{"compound": "LiHgBiF6", "space_group": "P3", "system": "+1% uniaxial strain along [0001]", "method": "GGA-PBEsol", "remark": "doubtful: two programs disagree under PBEsol", "total (electronic + ionic) dielectric constant": 31.8}
{"compound": "BaCu₃O₄", "space_group": "No. 65", "method": "PET-OMat-S (machine-learned potential)", "mean atomic volume [Å³/atom]": 15.5, "lab value": "volume 14.80 Å³/atom (diffraction)"}